{"formula": "MoNiSr2O6", "sg": "I4/m, No. 87", "xc": "r2SCAN", "calculated energy gap [eV]": 1.70, "observed": "MoNiSr2O6 (I4/m): band gap 2.1 eV (nanostructure, optical absorption)"}
{"formula": "Mg2Si", "sg": "Fm-3m, No. 225", "xc": "PBE", "calculated energy gap [eV]": 0.22, "observed": "band gap 0.78 eV (optical indirect gap)"}
{"formula": "MgSnN2", "sg": "R3m", "case": "on the lattice of MgGeN2", "xc": "PBEsol0", "calculated energy gap [eV]": 1.97, "observed": "unstrained MgSnN2 (alloy, Fm-3m): band gap 2.3 eV"}
{"formula": "Ti2La3N3O4", "sg": "I-4m2, No. 119", "case": "(001) plane strained biaxially by -1.5%", "xc": "PBE", "calculated energy gap [eV]": 1.11}
{"formula": "GeS", "sg": "Fm-3m", "case": "on the lattice of GeSe", "xc": "HSE06", "calculated energy gap [eV]": 0.70, "observed": "unstrained GeS (Pnma): band gap 1.65 eV"}
{"formula": "ScInAl2N4", "sg": "P2/m", "xc": "HSE06", "calculated energy gap [eV]": 3.12}
{"formula": "BeBrCl", "sg": "Pbam, No. 55", "case": "-3% [001] uniaxial strain", "xc": "GW (G0W0 from PBE)", "calculated energy gap [eV]": 8.18}
{"formula": "In3Ga2N4As", "sg": "Imm2, No. 44", "xc": "HSE03", "calculated energy gap [eV]": 0.00}